formula	symmetry	experimental value	theory	enthalpy of formation [eV atom⁻¹]
C$_4$S$_6$	P2$_1$/c	-	r2SCAN+D4	0.3
LuCo$_2$Be$_3$	P6/mmm	-	r2SCAN	-0.2
AuInI$_4$	I-4	-	HSE06	-0.4
Ag$_2$PdBr$_6$	R-3	-	HSEsol	-0.4
Li$_2$MgSiO$_4$ (lithium magnesium orthosilicate)	I-42m	-	r2SCAN	-2.8
B-vanadium pentoxide	-	V2O5 (Pmmn): formation enthalpy = -1551.3 kJ/mol (298 K)	r2SCAN+U	-2.2
Ni(UO$_2$)$_2$(PO$_4$)$_2$·12H$_2$O	P-1	-	r2SCAN+rVV10	-1.6
Mn$_2$Co$_4$SnSb	I4$_1$/amd	-	PBE	-0.1
NaFeO3	R-3	-	r2SCAN	-1.5
Mn$_2$NbSn	Fm-3m	-	r2SCAN	-0.1
Ba$_3$Lu$_2$WO$_9$	P-3m1	-	r2SCANh	-3.3
Tm$_3$ScS$_6$	R3	-	r2SCAN	-2.3
Al2O(CN2)2	P63/mmc	-	r2SCAN	-1.0
BiMnSe2Br	Pnma	-	r2SCAN+rVV10	-0.8
SrIr$_2$P$_2$	P3$_1$21	-	r2SCAN	-1.0
CaSO$_4$ (calcium sulfate)	I-42m	CaSO4 (orthorhombic, Cmcm): formation enthalpy = -1434.1 kJ/mol (298 K)	r2SCAN	-2.4
ordered Na$_{0.5}$Li$_{0.5}$FeCl$_3$	Pmn2$_1$	-	r2SCAN	-1.5
CsCdScS$_3$	R3m	-	r2SCAN	-1.6
MgZrF6	Fm-3m	-	HSE06	-3.9
H$_6$Si$_5$O$_7$	C2	-	PBE	-1.6
cubic sodium tantalate	Pm-3m	NaTaO3 (orthorhombic perovskite, Pnma): formation enthalpy = -1378 kJ/mol (powder, 298 K, oxide melt solution calorimetry with thermochemical cycle)	PBE	-2.6
Zr3Al	Pm-3m	-	PBE	-0.3
Sn2(BF4)ClF2	C2/m	-	r2SCAN+rVV10	-2.5
tetragonal calcium tungstate	-	formation enthalpy = -1624 kJ/mol (298 K)	r2SCANh	-2.9